1. wurtzite magnesium selenide, under +5.4% shear between [0001] and [11-20]: WC hole effective mass mh* harmonically averaged over directions 0.519 m0
2. trigonal silver antimony selenide (No. 156): DFT (LDA) calculated lowest direct bandgap 0.395 eV
3. trigonal W4Se7Te (No. 156), -1.2% biaxial strain parallel to (0001): GFN1-xTB (tight binding) E(ε) − E(0) 3.470 meV/atom, mean biaxial stress (tension positive) -2.519 GPa
4. Cd3SeTe2 (P3m1), at 1.5 GPa: DFT (LDA) lowest Γ-point phonon frequency excluding acoustic modes (imaginary reported as negative) 24.85 cm-1
5. hexagonal MgCuO2 (No. 187): PBEsol+D3 (remark: doubtful: a missing or small moment may come from starting with too little spin, or none) density of electronic states g(E) within roughly 0.2 eV on either side of the Fermi level 0.453 states/eV per atom, average electron speed at the Fermi level 2.880 10⁵ m/s
6. trigonal MoNbSe2Te2 (No. 156): rev-vdW-DF2 V/N 23.5 Å^3/atom
7. trigonal Pb2ZnS2Se (No. 156), with the lattice vectors of Pb2SnS2Se: DFT-PBEsol calculated band gap 0.79 eV
8. tetragonal lanthanum aluminate (No. 140), +3% [001] uniaxial strain: PET-MAD-S 1.6 (machine-learned potential) E(ε) − E(0) 6.921 meV/atom, uniaxial stress (tension positive) 6.654 GPa
9. orthorhombic tridymite (SiO2) (C2221), +1% biaxial strain in the (001) plane: DFT-HSE06 calculated lowest direct bandgap 7.264 eV [experiment: unstrained SiO2 (P42/mnm): optical gap = 8.75 eV (single crystal, 290 K, optical absorption threshold)]
10. t-hafnium oxide, +1.5% biaxial strain parallel to (001): DFT-PBEsol (remark: doubtful) hole effective mass mh* harmonically averaged over directions 1.504 m0, E(ε) − E(0) 8.645 meV/atom
11. CrMoC (P3m1): DFT-PBE formation energy per atom -0.08 eV/atom
12. monoclinic HfZrBr4Cl4 (No. 3): DFT (LDA) V/N 25.7 Å^3/atom
13. orthorhombic ZnHgSeTe (No. 25), -0.5% biaxial strain parallel to (100): DFT-PBE E(ε) − E(0) 0.420 meV/atom, mean biaxial stress (tension positive) -0.389 GPa
14. monoclinic W4Cr3 (No. 12): DFT-PBEsol density of electronic states g(E) within roughly 0.2 eV on either side of the Fermi level 0.669 states/eV per atom
15. hexagonal CsBa2PI2 (No. 187), under +1.12% shear between [0001] and [11-20]: GW (G0W0@PBEsol) calculated band gap 2.01 eV
16. rhombohedral HfMoCSi (No. 160): DFT-r2SCAN V/N 14.2 Å^3/atom
17. HfZrO4 (P-4m2), -1.5% biaxial strain in the (100) plane: LAK V/N 11.2 Å^3/atom
18. hexagonal GeSiC2 (No. 187), at 4 GPa: GFN1-xTB (tight binding) V/N 15.1 Å^3/atom
19. hexagonal InGaSe2 (No. 186): PBE+D4 V/N 27.0 Å^3/atom
20. BaPbHf2O6 (P4/mmm): DFT-PBEsol V/N 14.1 Å^3/atom
21. trigonal SrMg2Bi2 (No. 164): DFT-r2SCAN VRH shear modulus G 25.28 GPa, polycrystalline Young's modulus (Hill) 61.68 GPa, stiffness matrix element C11 72.75 GPa, stiffness matrix element C12 22.14 GPa, stiffness matrix element C13 19.01 GPa
22. MgCdZn2O4 (Amm2), +1.5% shear strain between [001] and [010]: DFT-PBEsol calculated lowest direct bandgap 0.662 eV
23. MgS (F-43m): GW (G0W0@PBE) calculated lowest direct bandgap 5.006 eV
24. orthorhombic TaIrCoNi (No. 47): DFT-PBE magnetization M 0.14 μB per atom